Simulation summary

A cobalt-on-chromium substitution in ordered Na0.5Li0.5CrF4 (No. 71) (on 1 of 6 sublattice sites) was studied in DFT-PBEsol, where its substitution energy equals 3.2 eV. A sheet of InGa2Se3 (Cm) (2 layers) was studied in DFT (LDA) (remark: doubtful), where its conduction band minimum below the vacuum level equals 4.5 eV. A neutral Sb-on-Co antisite in costibite CoSbS (Pmn21) (24-atom cell, from the pure elements) was studied in DFT-PBEsol, where its energy of formation equals 3.8 eV. ferroelectric LiTaO3 (R3c) was studied in HSE03, where its calculated band-gap energy equals 5.0 eV. When it is measured, the band gap is 4.8 eV (powder, UV-vis diffuse reflectance). In substituting for Ge (next to 3 Se) in a sheet of Ge3SSeTe (1 in 12) was studied in DFT-r2SCAN (remark: doubtful), where its electron work function equals 5.8 eV. Within DFT-PBE, a (100)-oriented FeNi4 surface (No. 12) (3.6 Å thick film) is found to have a net spin moment of 1.1 μB/atom. Within PBE+D3, the (110) surface of rock-salt LiCl (Fm-3m) (14.3 Å film) is found to have a calculated direct band gap of 5.211 eV. Measurements on bulk LiCl (NaCl structure, Fm-3m) find a band gap of 9.3 eV. a (100)-oriented CuBiOTe surface (No. 129) (8.1 Å thick film) was studied in DFT (LDA), where its conduction band minimum below the vacuum level equals 4.0 eV. Within SevenNet-l3i5 (machine-learned potential), O substituting for N (site 2 of 4) in Sc2AlInN4 (Pmm2) (1 in 16) (remark: doubtful: the cells may differ in a second way, such as a distortion that only some of them made, so their differences needn't come from the stated change) is found to have a substitution energy of -2.9 eV. Within DFT (LDA), a (100)-oriented Mg3NP surface (No. 62) (11.8 Å thick film) is found to have a conduction band minimum below the vacuum level of 2.0 eV. The (11-20) surface of Y2ScGaN4 (R3m) (6.6 Å film) was studied in DFT-PBEsol, where its γ_surf equals 1.9 J/m². ordered LuSi2Ta0.5Nb0.5O8 (No. 115) was studied in DFT-PBE, where its LuSi2NbO8–LuSi2TaO8 mixing energy (I-4m2 endmembers as reference) equals 0.008 meV atom⁻¹ and its hole effective mass m_h* harmonically averaged over directions equals 2.507 m0.